Computed values

crystal, space group, case, measured, functional, average volume per atom [Å3/atom]
indium fluoride, #167, NSP calculation, InF3 (R-3c): volume = 15.19 Å³/atom (diffraction), r²SCAN+rVV10, 14.0
CaHf2Ir3, #164, -, -, r²SCAN, 18.0
FeTiTaO6, #102, -, -, HSE, 10.8
SrZnSnSe4, #43, -, -, r²SCAN+rVV10, 27.9
CaTi11B24, #166, -, -, r²SCAN, 8.8
Lu3HgN, Pm-3m, -, -, r²SCAN, 19.9
CuGa15Bi8P8, #5, -, -, r²SCAN+rVV10, 24.8
La4MgMo2O12, #12, -, -, r²SCAN+U, 14.6